DFT results

L12 TaRh3
functional: RPBE
lattice parameter a: 3.9141 angstrom
expt.: a = 3.86 Å (diffraction)